C$_4$H$_6$O$_2$S$_2$ (P$\bar{1}$, no. 2) (pressurized to 4.5 GPa) was studied in rVV10, where its computed direct band gap equals 2.216 eV.

Within DFT (PBEsol), Ge1 P4 Sn1 Zn2 (C2, no. 5) (ordered C2 structure) is found to have an enthalpy of formation of -0.19 eV per atom.

Nb2 S1 Si1 (P6$_3$/mmc, no. 194) was studied in DFT (PBEsol), where its mass density equals 6.463 g cm⁻³, its average nearest-neighbor distance equals 2.515 angstrom, its unit-cell parameter a equals 3.286 angstrom, its lattice constant c equals 13.51 angstrom and its ⟨d$_{NN}$⟩ (Si site, 6-fold coordination) equals 2.592 angstrom.

Co2 Fe1 Pd1 (P4/nmm, no. 129) was studied in DFT (PBEsol), where its DOS within ~0.2 eV of E$_F$ equals 0.872 states/eV per atom, its spin polarization ratio near the Fermi energy equals -64.17 %, its largest local magnetic moment (spin contribution) equals 2.631 μ_B, its orbital magnetic moment of the most magnetic element equals 0.051 μ_B, its G$_{VRH}$ equals 89.85 GPa and its aggregate Young's modulus Y (VRH) equals 236.8 GPa.

Ba3 Cr1 O9 Ta2 (P$\bar{3}$m1, no. 164) (+2% strain along the [0001] axis, no transverse cell relaxation) was studied in DFT (r2SCAN) (remark: doubtful), where its spin polarization ratio near the Fermi energy equals -48.05 %.

MnFeCo4Ga2 (P4/mmm) was studied in HISS, where its computed bandgap equals 0.00 eV.

Within DFT (r2SCAN), Cl3 Cs1 Ga1 (Pm$\bar{3}$m, no. 221) is found to have an enthalpy of formation of -1.58 eV per atom.

Within r2SCAN+rVV10, Ag1 Au2 Sc3 (P4/mmm, no. 123) is found to have an enthalpy of formation of -0.69 eV per atom.

Ag2 Ba1 Se3 Sn1 Te1 (P1, no. 1) ((001)-plane biaxial strain: -3%) was studied in hybrid DFT (HSE06), where its strong-absorption edge at α = 10 × 10⁴ cm⁻¹ equals 2.570 eV, its spectral reflectance at 589 nm equals 24.96 %, its RI at 589 nm equals 2.995, its k at 589 nm equals 0.076, its RI at 193 nm equals 2.006 and its k at 193 nm equals 1.834.

CaHF (Pmmn) was studied in vdW-DF-C09, where its cell volume per atom equals 13.1 Å^3/atom.

SiO$_2$ (silica) (P2$_1$/c, no. 14) ((100)-plane biaxial strain: -2.25%) was studied in DFT (PBEsol) (remark: without LO-TO splitting), where its highest optical phonon frequency at Γ equals 1243 cm-1. In the lab, unstrained SiO2 (rutile (stishovite), P42/mnm) shows a highest zone-centre phonon of 967 cm⁻¹ (Raman scattering).

Within DFT (PBEsol), As2 Sc3 Se1 (P6$_3$/mmc, no. 194) (+1.5% axial strain in the [0001] direction) is found to have a cell volume per atom of 20.1 Å^3/atom.

Within DFT (LDA), Ru2NiAl3 (P4/mmm) (on the lattice of Fe2NiAl3) is found to have a DOS within ~0.2 eV of E$_F$ of 0.514 states/eV per atom.

Within DFT (r2SCAN), Al1 Lu1 Pd1 (Pnma, no. 62) (+3% strain along the [001] axis, no transverse cell relaxation) is found to have an average nearest-neighbor distance of 2.678 angstrom, a distance from palladium to the closest atom in its first coordination shell of 2.588 angstrom and a distance from Pd to its farthest first-shell neighbor of 3.007 angstrom.

Mg6 O2 Si1 Sn1 (P4/mmm, no. 123) was studied in DFT (r2SCAN), where its cell volume per atom equals 15.4 Å^3/atom.

Within DFT (PBEsol), Zr6FeGa5 (Immm) is found to have a DOS within ~0.4 eV of E$_F$ of 0.739 states/eV per atom, a spin polarization ratio near the Fermi energy of 5.42 %, a G$_{VRH}$ of 46.66 GPa, an aggregate Young's modulus Y (VRH) of 123.5 GPa, a largest local magnetic moment (spin contribution) of 1.714 μ_B and a Poisson's ratio from the Hill-averaged bulk and shear moduli of 0.323.

CrWMn2Rh12 (I4/mmm) was studied in DFT (PBEsol), where its enthalpy of formation equals -0.17 eV per atom.

Within PET-MAD-S 1.6 (machine-learned potential), CsHgAlP2 (C2/m) is found to have a cell volume per atom of 28.7 Å^3/atom.

Within optPBE-vdW, Cr3Al2B2 (Cmmm) (+2% biaxial strain in the (001) plane) (remark: not the ground state) is found to have a magnetization M of 0.41 μ_B/atom.

Within DFT (PBEsol), ZrGe$_2$ (zirconium digermanide) (P6$_2$22, no. 180) is found to have a cell volume per atom of 17.7 Å^3/atom. In experiments on ZrGe2 (Cmcm), the volume is 17.78 Å³/atom (diffraction).

Within HSEsol, S2 Se4 Ti1 Zr2 (P3m1, no. 156) ((0001) in-plane biaxial strain of +2%, no out-of-plane cell relaxation) is found to have a computed direct band gap of 0.902 eV.

CsSrCaO6I (R3) was studied in DFT (LDA), where its direction-averaged hole mass m$_h$ (harmonic mean) equals 3.388 m_0.

Ni3Sb4 (C2/m) was studied in N12, where its computed bandgap equals 0.00 eV.

YAgPb (P63/mmc) was studied in rev-vdW-DF2, where its enthalpy of formation equals -0.40 eV per atom.

Within DFT (r2SCAN), K2NiF4-type calcium orthogermanate ((100)-plane biaxial strain: +0.75%) is found to have a strong-absorption edge at α = 10 × 10⁴ cm⁻¹ of 5.240 eV, a spectral reflectance at 589 nm of 10.31 %, a RI at 589 nm of 1.946, a k at 589 nm of 0.000, a RI at 193 nm of 2.526 and a k at 193 nm of 0.415.

Within DFT (PBEsol), Cs2 F2 I4 Ti1 (C2/m, no. 12) (at the lattice parameters of Cs$_2$TiF$_2$Br$_4$) is found to have a median of the optical transition energies of 2.865 eV.

La4 Pd3 Rh1 (P$\bar{1}$, no. 2) ((001)-plane biaxial strain: +1%) was studied in hybrid DFT (HSE06), where its computed bandgap equals 0.00 eV.

Within PBEsol+DMFT, Ge1 Nb2 Se2 (R$\bar{3}$m, no. 166) is found to have a maximum long-time d-shell magnetic moment in the paramagnetic phase of 0.111 μ_B, a max. d-shell μ$_{inst}$ of 1.731 μ_B and a quasiparticle mass renormalisation of 1.115.

Within hybrid DFT (HSE06), BaCa3S4 (Cmmm) is found to have an enthalpy of formation of -2.24 eV per atom.

V3MoC4 (I4/mmm) was studied in r2SCAN+SOC, where its enthalpy of formation equals -0.42 eV per atom.

L12-ordered AgCu$_3$ was studied in DFT (PBEsol), where its bulk modulus K equals 149 GPa.

B1 Pd1 (I4$_1$/amd, no. 141) (at the lattice parameters of CoB) was studied in DFT (r2SCAN), where its average nearest-neighbor distance equals 1.879 angstrom and its ⟨d$_{NN}$⟩ (Pd site, 7-fold coordination) equals 2.132 angstrom.